CuPt-type InGaP2, -2% biaxial strain in the (0001) plane by DFT-PBE => atomic volume 22.9 Å^3/atom
rhombohedral Mg3ZnO4 (#166) by DFT-PBE => atomic volume 9.7 Å^3/atom
zincblende gallium mononitride, +2.4% biaxial strain in the (001) plane by CHGNet 0.3.0 (machine-learned potential) => atomic volume 11.8 Å^3/atom [experiment: unstrained GaN (P63mc): volume = 11.52 Å³/atom (diffraction)]
chalcopyrite CuGaS2 (I-42d), +1.2% biaxial strain in the (100) plane by CHGNet 0.3.0 (machine-learned potential) => atomic volume 19.1 Å^3/atom [experiment: unstrained CuGaS2 (I-42d): volume = 18.72 Å³/atom (diffraction)]
Sn (P63/mmc), +1.6% biaxial strain in the (11-20) plane by GFN1-xTB (tight binding) => atomic volume 35.0 Å^3/atom [experiment: unstrained Sn (I41/amd): volume = 27.06 Å³/atom (298 K, diffraction)]
SiSn (F-43m) by optB88-vdW => atomic volume 28.3 Å^3/atom
TiSiO4 (I-4) by MACE-MPA-0+D3(BJ) (machine-learned potential) => atomic volume 17.8 Å^3/atom
trigonal Zr6CN5 (#164) by WC => atomic volume 12.1 Å^3/atom